Calculated properties

crystal	space group	case	functional	remark	result	lab value
Th5Pb3	P63/mcm	-	RPBE	−3.37 eV on another face	RPBE ΔE_ads(*N) -3.03 eV	-
GaSn16(BF4)7F28	Cm	-	hybrid DFT (HSE06)	-	calculated energy band gap 5.0 eV	-
MgFe(CO3)2	R-3	-	r²SCAN+rVV10	-	E_f -1.9 eV/atom	-
NaLa4Te5	Immm	-	DFT (r2SCAN)	-	bulk modulus 47 GPa	-
geikielite (MgTiO3)	R-3	-	DFT (PBEsol)	-	volume per atom 10 Å³/atom	volume = 10.26 Å³/atom (diffraction)
Lu15BiV16O64	I-4m2	-	DFT (r2SCAN)	-	volumetric mass density 6.29 g/cm^3; formation energy with respect to competing phases 2 meV/atom; cohesive energy E_c 6.55 eV/atom	-
CaBi2O6	P-31m	(0001) slab	DFT (r2SCAN)	-	IP 6.3 eV	-
Cu7Au	Fm-3m	-	r²SCAN+rVV10	-	bulk modulus 169 GPa	-
Y3PtO	Cmcm	-	hybrid DFT (HSE06)	-	calculated energy band gap 0.0 eV	-
Hf2GaGe	P21/m	-	DFT (r2SCAN)	-	volume per atom 18 Å³/atom	-
Cu2ZnSnTe3Se	P1	-	r²SCAN+rVV10	-	E_f -0.3 eV/atom	-
LiTi4N5	I4/m	(001) surface, slab: large	DFT (r2SCAN)	-	F adsorption energy (r2SCAN) -1.284 eV	-
Y8MnTi4Sn3O28	P2/m	-	r²SCANh	-	calculated electronic band gap E_g with SOC included 3.59 eV; volumetric mass density 5.58 g/cm^3; formation energy with respect to competing phases 8 meV/atom	-
Sr7Cu8FeO16	Fmm2	-	r²SCAN+U	-	volume per atom 13 Å³/atom	-
Ag6GeO4(SO4)	I41/amd	substitutional vanadium on the germanium site	the study of a defect (r²SCAN, against HSE06's band edges)	-	defect formation energy for a midgap Fermi level, minimized over the allowed atomic chemical potentials 0.25 eV; defect formation energy at mid-gap on the lowest-energy site under the most favorable growth conditions 0.25 eV	-
Mg2IrAl3	P63/mmc	(21-30) slab	DFT (r2SCAN)	-	surface energy γ 1.1 J m-2	-